Within r2SCAN meta-GGA, a (001) slab of Mg2ZnO3 (Immm, No. 71) (film 4.5 angstroms in thickness) is found to have a theoretical band gap of 0.90 eV.

Within DFT (PBEsol), Sb_P (q = 0) (site 2 of 2) in Ga3P2Sb (P3m1, No. 156) (supercell size: 24 atoms) is found to have a mean outward shift of the defect site's first shell of neighbours of 0.170 Å and a largest shift of a host atom of 0.182 Å.

Within DFT (PBE), a neutral Sn-on-Si antisite (site 4 of 4) in Si4GeSn3 (R3m) (32-atom cell) is found to have a density of states within about 0.4 eV of the Fermi level of 0.060 states/eV per atom.

Within vdW-DF, a (010) slab of CdAl2SnSb4 (Cm, No. 8) (film 11.2 angstroms in thickness) is found to have an electron affinity of 4.17 eV.

A (100) slab of TiW (Cmmm, No. 65) (film 9.4 angstroms in thickness) was studied in DFT (PBE), where its density of states within about 0.2 eV of the Fermi level equals 1.369 states/eV per atom.

V_Ca (q = 0) in CaCo2P2 (I4/mmm, No. 139) (25 atoms per supercell, pure elements as reference) was studied in r2SCAN meta-GGA, where its formation energy equals 3.29 eV.

A (10-10) slab of KTlCl2 (P-3m1, No. 164) (film 11.2 angstroms in thickness) was studied in PBE+D4, where its electron affinity equals 2.36 eV.

Within DFT (PBEsol), Zr2NbMn8Al (P3m1, No. 156) is found to have a theoretical band gap of 0.00 eV.

Within PET-MAD-S 1.6 (machine-learned potential), a (100) slab of ThOS (P4/nmm, No. 129) (film 9.8 angstroms in thickness) is found to have a surface energy of 1.18 J/m².

Pt2GeSi (Pmc21) was studied in AM05 (remark: doubtful: it includes the strain energy of another functional's geometry), where its formation energy equals -0.61 eV per atom.

A two-dimensional crystal of SnGeSe2 (Pmc2_1, No. 26) (1-layer) was studied in DFT-LDA, where its cleavage energy equals 0.46 J/m².

A two-dimensional crystal of CoI2 (P-3m1, No. 164) (1-layer) was studied in rev-vdW-DF2, where its work function equals 4.79 eV.

Within DFT (PBE), Ge7Si5 (P3m1, No. 156) is found to have a theoretical gap between filled and empty levels of 0.169 eV.

Within MACE-MPA-0 (machine-learned potential), MgCd4ZnS6 (Pm, No. 6) is found to have a bulk modulus of 54 GPa.

Within DFT-LDA, a two-dimensional crystal of Zn2PI (remark: doubtful) is found to have an electron affinity of 2.89 eV.

Within optB88-vdW, a (110) slab of CsCl-type NiAl (film 16.4 angstroms in thickness) is found to have a work function of 5.01 eV. Experiment gives it a work function of 4.81 eV (CsCl structure (B2), (110) face, photoemission low-energy cutoff).